{"compound": "K₄UO₂(PO₄)₂", "space_group": "P4₂/nmc", "experiment": "volume = 17.03 Å³/atom (diffraction)", "method": "r²SCAN", "average volume per atom [Å³/atom]": 16.6}